Simulation summary

Within DFT-HSE06, Rb<sub>8</sub>O<sub>3</sub>Cl<sub>2</sub> (space group C2/m) is found to have a calculated bandgap of 1.92 eV. Cs<sub>2</sub>RbO (space group C2/m) was studied in DFT-HSE06, where its calculated bandgap equals 0.00 eV. Within DFT-HSE06, silver tetrachlorogallate (AgGaCl<sub>4</sub>) (space group P-42c) is found to have a calculated bandgap of 4.64 eV. bismuth diselenide (BiSe<sub>2</sub>) (space group C2/m) was studied in GW (G₀W₀@r2SCAN), where its calculated bandgap equals 0.82 eV. GdFePoO6 (space group P-31c) was studied in DFT-HSE06, where its calculated bandgap equals 2.50 eV. Rb<sub>4</sub>CuAuAs<sub>2</sub> (space group C2/m) was studied in r2SCAN+rVV10, where its calculated bandgap equals 1.28 eV. Within DFT-HSE06, NiCr<sub>3</sub>P<sub>6</sub>Te<sub>2</sub>O<sub>24</sub> (space group P1) is found to have a calculated bandgap of 2.21 eV. Within DFT-HSE06, Sm<sub>2</sub>OS<sub>2</sub> (space group P2<sub>1</sub>/c) (remark: 4f levels left out) is found to have a calculated bandgap of 3.37 eV. Sr10Cu5W2Mo3O30 (space group P-1) was studied in DFT-r2SCAN, where its calculated bandgap equals 1.05 eV. Experimentally, LaScO3 (Pnma) has a band gap of 6.0 eV (onset of optical conductivity). Within DFT-HSE06, lanthanum scandate (LaScO<sub>3</sub>) (space group I4/mcm) is found to have a calculated bandgap of 4.69 eV. Within DFT-HSE06, V<sub>3</sub>O<sub>3</sub>(PO<sub>4</sub>) (space group R3m) is found to have a calculated bandgap of 2.80 eV. Within r2SCAN+rVV10, Y<sub>5</sub>Te<sub>2</sub> (space group C2/c) is found to have a calculated bandgap of 0.00 eV. Within DFT-HSE06, RbNiRuCl<sub>6</sub> (space group P312) is found to have a calculated bandgap of 2.12 eV. ZnIn8Bi2 (space group Immm) was studied in DFT-r2SCAN, where its calculated bandgap equals 0.00 eV. Ca<sub>4</sub>FeO<sub>5</sub> (space group C2/m) was studied in DFT-HSE06, where its calculated bandgap equals 3.45 eV. In the lab, Tm2CdS4 (Fd-3m) shows a band gap of 2.4 eV (spinel). Within GW (G₀W₀@r2SCAN), Tm<sub>2</sub>CdS<sub>4</sub> (space group Fd-3m) (remark: 4f levels left out) is found to have a calculated bandgap of 2.79 eV.